First-principles data

Ca2MgPAs(100) surface [Cmc2_1, #36], 8.4 Å film
functional: DFT (PBEsol)
theoretical band-gap energy: 0.70 eV

Er2O2Se [P-3m1, #164]
functional: PET-OMat-S (machine-learned potential)
volume: 17.0 Å³/atom
experiment: volume = 16.79 Å³/atom (diffraction)

Cu2Sb-type MnAlGe [P4/nmm, #129], point defect As(Ge), 1 in 8
functional: DFT (PBEsol)
lattice parameter a: 3.862 angstrom
length of lattice vector c: 5.774 angstrom
average bond length at the dopant site (9 nearest neighbors): 2.609 angstrom
relative change in mean atomic volume: -0.173 %

BaMgBiH [P3m1], (11-20) surface, 12.0 Å film
functional: r2SCAN meta-GGA
IP: 4.26 eV

Hf2PtNiSi2(11-20) surface [R3m, #160], 4.2 Å film
functional: HSE06 hybrid DFT
remark: doubtful: it includes the strain energy of another functional's geometry
surface energy σ: 2.22 J/m²

RbTe [Pbam, #55], point defect Ca(Rb), 1 in 16
functional: r2SCAN meta-GGA
remark: doubtful: the cells may be in different spin or electronic states, so their differences needn't come from the stated change
theoretical width of the largest electronic gap close to E_F: 0.477 eV

La4N2O3(010) surface [C2/m, #12], 3.7 Å film
functional: DFT (PBEsol)
surface energy σ: 0.83 J/m²

rock-salt YS [Fm-3m], Se substituting for S, 12.5% Se
functional: r2SCAN meta-GGA
lattice parameter a: 5.561 angstrom
average bond length at the dopant site (6 nearest neighbors): 2.908 angstrom
relative change in mean atomic volume: 2.019 %

ordered SrZn2In0.5Al1.5 [C222, #21]
functional: r²SCAN+D4
near-Fermi-level density of states (DOS, window half-width ≈ 0.4 eV): 0.352 states/eV per atom

BaPdInGa [R3m, #160]
functional: SevenNet-l3i5 (machine-learned potential)
wavenumber of the lowest-lying optical phonon at the Brillouin zone centre (negative if imaginary): 60.82 cm-1

MnAgZn [P4/nmm, #129], point defect C(i)^{0}, 24-atom cell, from the pure elements
functional: HSE06 hybrid DFT
remark: doubtful: it includes the strain energy of another functional's geometry
E_f: -11.05 eV

WMo2O8, sheet
functional: AM05
near-Fermi-level density of states (DOS, window half-width ≈ 0.4 eV): 0.277 states/eV per atom

Pt3TaTeSe7 [Pm, #6], nanosheet, 1 layer
functional: r²SCAN+D3(BJ)
remark: doubtful
E_vac − E_F: 4.71 eV

Mg2BiVO6 [Cmcm, #63], point defect S(O) (4-fold site), 1 in 24
functional: DFT (PBEsol)
theoretical width of the largest electronic gap close to E_F: 2.775 eV
theoretical highest occupied to lowest unoccupied eigenvalue gap: 2.775 eV

Nb2Ru(10-10) surface [P-3m1, #164], 3.9 Å film
functional: PET-OMat-S (machine-learned potential)
surface energy σ: 2.44 J/m²

ordered ScTe0.5Se0.5(11-20) surface [P-6m2, #187], 9.7 Å film
functional: HSE06 hybrid DFT
theoretical band-gap energy: 0.00 eV

ordered Sc0.25In0.375Ga0.375N [P3m1, #156], point defect V(In)^{0} (site 3 of 3), 48-atom cell, from the pure elements
functional: PET-OMat-S (machine-learned potential)
E_f: 5.95 eV

NbAg [Pm-3m, #221]
functional: PBEsol+DMFT
largest long-lived d-shell local moment in the paramagnetic state: 0.250 μ_B
largest instantaneous d-electron local moment: 1.849 μ_B
m*/m_band: 1.208

TiV2Ru(110) surface [F-43m, #216], 6.4 Å film
functional: r2SCAN meta-GGA
E_vac − E_F: 4.59 eV

VHf3NbC5, slab cut parallel to the (010) plane, about 9 Å thick (on the ordered crystal's own axes)
functional: r2SCAN meta-GGA
E_vac − E_F: 3.74 eV

Al2Ge2O7 [P2_1/c, #14]
functional: HSE06 hybrid DFT
theoretical minimum direct band gap: 5.418 eV

TiPtAu [I4mm], (110) surface, 9.4 Å film
functional: r2SCAN meta-GGA
near-Fermi-level density of states (DOS, window half-width ≈ 0.2 eV): 0.513 states/eV per atom

In5GaP2Sb4 [Pmm2], Mg substituting for In (site 4 of 5), 1 in 10
functional: r²SCAN+D3(BJ)
remark: doubtful
total spin moment m_s of the cell: 0.259 μ_B
highest spin moment of any atom: 0.056 μ_B

Co3Ni [R-3m], (11-20) surface, 6.1 Å film
functional: HSE06 hybrid DFT
remark: doubtful: it includes the strain energy of another functional's geometry
surface energy σ: 1.86 J/m²